Task: estimate the PBEsol result for orthorhombic ordered Hf0.25Ti0.75N [Cmmm].
Answer: lattice constant a 6.054 Å, lattice constant b 8.580 Å, lattice constant c 3.039 Å, density 7.954 g/cm³ and mean distance to the nearest neighbour 2.129 Å

Q: What does PBEsol give for hexagonal Ag4In [P-6m2] (biaxial ε_∥ = +1.2%, (0001) plane)?
A: The lattice constant a is 3.023 Å, the lattice constant c is 22.94 Å, the density is 9.996 g/cm³, the mean distance to the nearest neighbour is 2.870 Å, the shortest distance from Ag to its first shell of neighbours is 2.836 Å and the longest distance from Ag to its first shell of neighbours is 3.023 Å.

Task: estimate the r2SCAN result for monoclinic InN3ScY [C2/m].
Answer: lattice constant a 10.39 Å, lattice constant b 4.736 Å, lattice constant c 6.671 Å, density 6.200 g/cm³, mean distance to the nearest neighbour 2.286 Å and β of the conventional cell 108.5 °

Q: What does r2SCAN give for orthorhombic FK2O3P [Pnma]?
A: The lattice constant a is 7.549 Å, the lattice constant b is 5.931 Å, the lattice constant c is 10.06 Å, the density is 2.598 g/cm³, the mean distance to the nearest neighbour is 1.855 Å and the shortest distance from P to its first shell of neighbours is 1.504 Å.
In experiments on it, a = 7.543, b = 5.953, c = 10.16 Å (diffraction, on the paper's own axes).

Task: estimate the PBEsol result for hexagonal ordered Ta0.5Nb0.5Co2 [P-6m2] (biaxial ε_∥ = +2.4%, (0001) plane).
Answer: lattice constant a 4.821 Å, lattice constant c 7.504 Å, density 11.21 g/cm³, mean distance to the nearest neighbour 2.471 Å, longest distance from Ta to its first shell of neighbours 2.936 Å and strain normal to the (0001) plane -1.741 %

Q: What does PBEsol give for Mn2PAs [Pmn21] (+1.5% biaxial strain in the (001) plane)?
A: The lattice constant a is 3.279 Å, the lattice constant b is 5.379 Å, the lattice constant c is 5.809 Å, the density is 6.994 g/cm³, the mean distance to the nearest neighbour is 2.295 Å and the shortest distance from As to its first shell of neighbours is 2.348 Å.

Task: estimate the PBE result for orthorhombic ordered In0.5Ga0.5N [Pmn21].
Answer: lattice constant a 3.387 Å, lattice constant b 5.946 Å, lattice constant c 5.480 Å, density 6.398 g/cm³, mean distance to the nearest neighbour 2.014 Å and shortest distance from Ga to its first shell of neighbours 1.949 Å

Q: What does PBEsol give for monoclinic ordered Ga0.75Al0.25As [Pm] (biaxial ε_∥ = +2%, (001) plane)?
A: The lattice constant a is 7.078 Å, the lattice constant b is 4.096 Å, the lattice constant c is 13.10 Å, the density is 4.687 g/cm³, the mean distance to the nearest neighbour is 2.476 Å and the shortest distance from Ga to its first shell of neighbours is 2.475 Å.

Q: What does PBE+D3(BJ) give for orthorhombic AuHO [Aem2] (biaxial ε_∥ = -0.8%, (100) plane) (remark: doubtful)?
A: The lattice constant a is 4.127 Å, the lattice constant b is 6.457 Å and the strain normal to the (100) plane is 0.746 %.

Q: What does PBEsol give for tetragonal Cr2FeNRu [P4/mmm] (biaxial ε_∥ = +1%, (110) plane)?
A: The lattice constant a is 3.773 Å, the lattice constant c is 3.696 Å, the density is 8.679 g/cm³, the mean distance to the nearest neighbour is 2.022 Å, the shortest distance from N to its first shell of neighbours is 1.848 Å and the longest distance from N to its first shell of neighbours is 1.886 Å.

Task: estimate the PBEsol result for monoclinic ordered Sn0.25Ge0.75Te [Cm] (biaxial ε_∥ = +2.4%, (001) plane).
Answer: lattice constant a 7.621 Å, lattice constant b 4.321 Å, lattice constant c 13.86 Å, density 6.277 g/cm³, mean distance to the nearest neighbour 2.840 Å and shortest distance from Ge to its first shell of neighbours 2.798 Å

Task: estimate the PBE+D3(BJ) result for BiNbSe4 [P-6m2].
Answer: lattice constant a 3.567 Å, lattice constant c 13.08 Å, density 7.114 g/cm³ and mean distance to the nearest neighbour 2.755 Å